1. ordered Ga0.5Al0.5Te [Pna2_1, No. 33]: r2SCAN calculated density 4.43 g/cm^3, formation energy ΔE_cp relative to the most competing phases 156 meV per atom, E_coh 3.05 eV per atom
2. Mn2CoP2 [P-4m2, No. 115]: r2SCAN calculated density 5.70 g/cm^3, formation energy ΔE_cp relative to the most competing phases 52 meV per atom, E_coh 4.15 eV per atom, DOS at E_F 0.33 per eV per atom
3. Na3MgNbO5 [C2/c]: HSE06 theoretical smallest direct band-gap energy E_g,dir 5.32 eV
4. URhSn [P-62m]: r2SCAN (remark: the magnetic order is undecided) maximum local magnetic moment 2.31 μ_B, magnetisation μ_0M 0.00 T, abs(P(E_F)) 0.0 %, FM stabilisation energy against the most favourable competing order -3 meV per magnetic atom [experiment: ordered moment 2.1 μB (for U, neutron scattering)]
5. LiBr [F-43m, No. 216]: r2SCAN+rVV10 calculated density 2.95 g/cm^3, E_coh 3.27 eV per atom [experiment: LiBr (Fm-3m): density 3.47 g/cm³ (given as specific gravity), cohesive energy 148.7 kcal/mol]
6. Fe2P2O7 [P-1]: r2SCAN+U volume 11.2 Å3/atom [experiment: volume 11.12 Å³/atom (diffraction)]
7. Zn2Be5Se2I10 [P1]: r2SCAN volume 30.1 Å3/atom
8. rutile-type RuO2: PBEsol volume 10.3 Å3/atom [experiment: volume 10.45 Å³/atom (diffraction)]
9. Co2(BO3)(CO3) [P-1]: r2SCAN formation energy -1.61 eV per atom
10. TlCaI3 [R3c]: vdW-DF-cx formation energy -1.20 eV per atom
11. LiPrO2 [P4/mmm, No. 123]: HSE06 (remark: 4f levels left out) theoretical smallest direct band-gap energy E_g,dir 2.24 eV
12. CsKV2F6 [P63/mmc]: r2SCAN+U maximum local magnetic moment 2.25 μ_B, magnetisation μ_0M 0.00 T, FM stabilisation energy against the most favourable competing order -66 meV per magnetic atom
13. NaMnSi2O6 [C2/c, No. 15]: r2SCAN+rVV10 shear modulus 71 GPa, elastic modulus 180 GPa
14. Cr3Ir4O14 [P4_2/mnm, No. 136]: a learned potential, quasi-harmonic to first order, on a structure that the potential relaxed and DFT didn't MLIP-predicted c-axis CTE at 300 K 2.4 ×10⁻⁶ K⁻¹
15. ZrGa [R-3m, No. 166]: r2SCAN volume 18.5 Å3/atom [experiment: ZrGa (I41/amd): volume 19.20 Å³/atom (diffraction)]
16. K2CuAlP2 [Ibam, No. 72]: DD-r2SCANH with spin-orbit coupling offset of the lowest direct gap above the band gap computed with DD-r²SCANH 0.03 eV
17. NiCrO(PO4) [C2/c]: a test of r2SCAN+U's magnetic order (no splitting calculated) average altermagnetic spin splitting (HSE06) 0.000 eV
18. Rb2MoBr6 [P4/mnc, No. 128]: r2SCAN+U+rVV10 calculated density 4.32 g/cm^3, formation energy ΔE_cp relative to the most competing phases 1 meV per atom
19. YbMg2 [P6_3/mmc, No. 194]: r2SCAN shear modulus 23 GPa, elastic modulus 56 GPa
20. ScCoC2 [P4/nmm, No. 129]: PBE volume 10.2 Å3/atom
21. AlMoO4 [Cmmm, No. 65]: r2SCAN+U theoretical smallest direct band-gap energy E_g,dir 1.82 eV
22. C14 ZrMn2 [P6_3/mmc, No. 194]: BEEF-vdW (remark: the magnetic order is undecided) maximum local magnetic moment 1.69 μ_B, magnetisation μ_0M 0.37 T, abs(P(E_F)) 20 %, FM stabilisation energy against the most favourable competing order -16 meV per magnetic atom
23. YPd2Ga [Pnma, No. 62]: PBE shear modulus 32 GPa, elastic modulus 87 GPa
24. Na3PSe2S2 [P2_12_12, No. 18], gap: G0W0, wavelength: 365, thickness: 500: r2SCAN theoretical Kane energy at the minimum direct band gap 0.01 eV